Calculated properties

AgCuIn (space group I4mm); HSEsol; computed band-gap energy 0.00 eV
CdI2-type TiTe₂, [11̄00]–[0001] shear strain: +1.5%; HSE06+D3(BJ); computed band-gap energy 0.00 eV [measured: unstrained TiTe2 (P-3m1): band gap 0 eV (metallic, no gap)]
ordered Sn₀.₃Si₀.₇ (space group I4̄m2), -1.5% biaxial (001) strain at constant perpendicular cell length; r2SCAN+rVV10; computed band-gap energy 0.00 eV
LaY₄Ag (space group P4/mmm); DFT-HSE06; computed band-gap energy 0.00 eV
Ti4PdAg3 (space group P4/mmm), on the lattice of Sc4PdAg3; DFT-HSE06; computed band-gap energy 0.00 eV
Ti₃AuN (space group Pm3̄m), (001) biaxial strain, ε = +3%; DFT-HSE06; computed band-gap energy 0.00 eV
TiAs (space group P6₃/mmc), uniaxial [112̄0] strain of +3%; DFT-HSE06; computed band-gap energy 0.00 eV
CSbO₃ (space group R3̄m), same cell size and shape as CBiO₃; HSE06+D3; computed band-gap energy 2.54 eV